Simulation summary

[LDA] NaBaSrO6I (space group F-43m) (remark: doubtful: the cell and its end members may not have kept one structure): mixing energy relative to NaBa2O6I and NaSr2O6I in the Fm-3m structure = 6.278 meV atom⁻¹
[PBEsol] tetragonal MgZn4O5 (space group I-4m2, tetragonal): min. optical phonon freq. at Γ (imag. as negative) = 86.31 1/cm
[HSE06] Hf2ZrN (space group Cmmm), +2.4% uniaxial strain along [010]: average volume per atom = 17.9 Å3/atom
[PBEsol] rhombohedral CaSc2SnO6 (space group R3, rhombohedral): average volume per atom = 12.3 Å3/atom
[PET-OMAD-S (machine-learned potential)] Pb4HgSTe4 (space group R3m) (remark: without LO-TO splitting): ω_max(Γ) = 174 1/cm
[PBEsol] La2Tl2SSe3 (space group P3m1): formation energy per atom = -1.42 eV atom⁻¹
[HSE06] CsKTa2O6 (space group Fm-3m): average volume per atom = 13.2 Å3/atom
[MACE-MPA-0 (machine-learned potential)] trigonal Mg2Hg2SeTe3 (space group P3m1, trigonal): average volume per atom = 34.4 Å3/atom
[SCAN+rVV10] Al2BAs3 (space group I-4m2), +0.75% biaxial strain in the (001) plane: elastic strain energy = 1.036 meV atom⁻¹, mean in-plane stress σ_∥ (positive = tensile) = 1.145 GPa
[RS-DDH] CdZn3S4 (space group R3m): theoretical bandgap energy = 2.90 eV [experiment: Cd0.25Zn0.75S (alloy, P63mc): band gap = 3.2 eV (film, optical absorption)]
[BLYP] cubic InAl3P4 (space group P-43m, cubic), using the InAl3As4 cell parameters: theoretical bandgap energy = 1.12 eV
[LDA] orthorhombic NbPt2Cu (space group Pmmm, orthorhombic), using the WPt2Cu cell parameters: DOS near E_F (about ±0.2 eV) = 0.536 states/eV per atom, mean Fermi velocity ⟨v_F⟩ = 5.654 10⁵ m/s
[HSE03] β-CoAl (remark: without LO-TO splitting): ω_max(Γ) = 340 1/cm
[PET-OMat-S (machine-learned potential)] CsRbCd2P2 (space group P-3m1): min. optical phonon freq. at Γ (imag. as negative) = 40.41 1/cm
[HSEsol] orthorhombic Hf2PdSi2 (space group Immm, orthorhombic), under 3 GPa pressure: average volume per atom = 15.9 Å3/atom
[rMS-RPBEl] cubic TiRh2Zn (space group Fm-3m, cubic): average volume per atom = 13.9 Å3/atom